First-principles data

Within RPBE+D3, LiBiSe3 (R-3c) is found to have a V/N of 25.1 Å3/atom. Within DFT (PBEsol), tetragonal Pb3SnNb2O9 (P4/mmm) is found to have a V/N of 13.3 Å3/atom. Within MS2, bcc Li (remark: doubtful: the k-mesh, or the interpolation on it, may be too coarse) is found to have a V/N of 20.2 Å3/atom. Experimentally, it has a volume of 21.61 Å³/atom (293 K, diffraction). rock salt GaAs was studied in DFT-LDA, where its V/N equals 18.3 Å3/atom. In the lab, GaAs (F-43m) shows a volume of 22.59 Å³/atom (diffraction). Within PET-OMAD-S+D3(BJ) (machine-learned potential), trigonal ordered GaTe0.5Se0.5 (P3m1) is found to have a V/N of 25.3 Å3/atom. hexagonal TaN (P63/mmc) was studied in PET-OMat-S (machine-learned potential), where its V/N equals 10.9 Å3/atom. In experiments on TaN (P6/mmm), the volume is 11.28 Å³/atom (diffraction). KLiTa2O6 (R32) (at 4 GPa) was studied in DFT (PBEsol), where its V/N equals 11.6 Å3/atom. GeSnO4 (Cmmm) was studied in DFT (PBE), where its V/N equals 11.2 Å3/atom. Within LAK, antiperovskite Ca3SnO (Pm-3m) is found to have a V/N of 23.0 Å3/atom. When it is measured, the volume is 22.59 Å³/atom (diffraction). Within DFT-LDA, tetragonal Ca2BiTaO6 (P4/mmm) is found to have a V/N of 14.4 Å3/atom. rhombohedral PbSnSb2 (R3m) was studied in PBE+D3(BJ), where its V/N equals 40.0 Å3/atom. rhombohedral Li4Rh2CdPb (R3m) was studied in DFT (PBE), where its V/N equals 16.2 Å3/atom.